WC gives CuAl2O4 (copper aluminate) (#227) a net magnetic moment μ of 0.14 μB/atom.

DFT-PBEsol predicts that MnBiRu2O6 (R3) has a net magnetic moment μ of 0.20 μB/atom.

PBEsol+U predicts that NaMnF4 (P21/c) has a net magnetic moment μ of 0.67 μB/atom.

DFT-PBEsol gives a (100) slab of Pt2Ni3 (slab thickness ca. 8 Å, Miller indices {211} in the underlying cubic lattice, Pd substitution at the outermost Pt positions) a net magnetic moment μ of 0.61 μB/atom.

DFT-PBEsol predicts that Ta2NbVSe16 (#97) has a net magnetic moment μ of 0.03 μB/atom.

DFT (LDA) gives a (100) slab of CoNiCu (#12) (thickness t = 6.1 Å) a net magnetic moment μ of 0.71 μB/atom.

revPBE gives Pd2Ni5 (#12) a net magnetic moment μ of 0.56 μB/atom.

DFT-r2SCAN gives Ca2Mn3O8 (#12) a net magnetic moment μ of 0.69 μB/atom.

rVV10 predicts that a sheet of molysite (FeCl3) (R-3) (3 layers) (remark: not the ground state) has a net magnetic moment μ of 1.25 μB/atom.

DFT-r2SCAN predicts that a (110) slab of VNbO4 (#109) (thickness t = 9.4 Å) has a net magnetic moment μ of 0.33 μB/atom.

DFT-PBE predicts that a (10-10) slab of NiAs-type iron(II) telluride (thickness t = 14.3 Å) has a net magnetic moment μ of 1.02 μB/atom.

DFT-PBE predicts that a (101) film of AgAu (about 10 Å thick ({111} on the underlying cubic axes), with Fe for the outermost Ag) has a net magnetic moment μ of 0.83 μB/atom.

revPBE predicts that the (100) surface of ZrTiCoSi2 (I-4m2) (7.5 Å film) has a net magnetic moment μ of 0.16 μB/atom.

vdW-DF2 gives the (100) surface of Cu2Sb-type MnAlGe (P4/nmm) (9.7 Å film) a net magnetic moment μ of 0.77 μB/atom.

DFT-PBEsol gives a (110) slab of L10 MnGa (#123) (thickness t = 11.3 Å) a net magnetic moment μ of 1.29 μB/atom.

DFT-PBE predicts that the (100) surface of FeAlF5 (Immm) (3.6 Å film) has a net magnetic moment μ of 0.57 μB/atom.

PBE+D3(BJ) predicts that a two-dimensional structure of VSnS3Se (#11) (2-layer slab) has a net magnetic moment μ of 0.14 μB/atom.

As measured, RuFeCoSi (F-43m) has a saturation moment per atom of 1.2 μB (5 K, isothermal magnetisation). DFT (LDA) gives RuFeCoSi (#216) a net magnetic moment μ of 1.06 μB/atom.

DFT-PBEsol gives MnFeRh2 (#225) (remark: doubtful) a net magnetic moment μ of 2.16 μB/atom.

DFT-PBE predicts that a two-dimensional structure of InCrFe2O4Cl4 (remark: not the ground state) has a net magnetic moment μ of 0.96 μB/atom.

DFT (LDA) gives Fe2Ni2Tl2TeS3 (C2) (remark: not the ground state) a net magnetic moment μ of 0.40 μB/atom.

revPBE gives Co2PtPdNi8 (#6) a net magnetic moment μ of 0.81 μB/atom.

MS2 predicts that a (001) slab of FeB (iron monoboride) (#62) (thickness t = 5.9 Å) has a net magnetic moment μ of 1.00 μB/atom.

SCAN predicts that a (001) slab of epsilon-iron monosilicide (#198) (thickness t = 8.8 Å) has a net magnetic moment μ of 0.75 μB/atom.

DFT-PBEsol gives the (100) surface of FeCoB2 (I-4m2) (7.3 Å film) a net magnetic moment μ of 0.37 μB/atom.

DFT-r2SCAN predicts that a two-dimensional structure of CdCl2-type nickel(II) chloride (#166) (3-layer slab) has a net magnetic moment μ of 0.67 μB/atom.

DFT-PBEsol predicts that a (001) slab of NiFe (#51) (thickness t = 12.9 Å) has a net magnetic moment μ of 1.63 μB/atom.

Experimentally, Co0.5Ni0.5 (alloy, fcc, Fm-3m) has a saturation moment per atom of 1.173 μB (298 K). DFT (LDA) predicts that CoNi (P-6m2) has a net magnetic moment μ of 1.10 μB/atom.

optB88-vdW predicts that VFe3N (#123) (remark: doubtful) has a net magnetic moment μ of 0.67 μB/atom.

optB88-vdW predicts that a two-dimensional structure of NiClI (#160) (3-layer slab) has a net magnetic moment μ of 0.66 μB/atom.

DFT-PBE predicts that the (11-20) surface of CoCu (R-3m) (6.1 Å film) has a net magnetic moment μ of 0.84 μB/atom.

RPBE gives the (001) surface of B20 MnSi (P213) (4.5 Å film) a net magnetic moment μ of 1.17 μB/atom.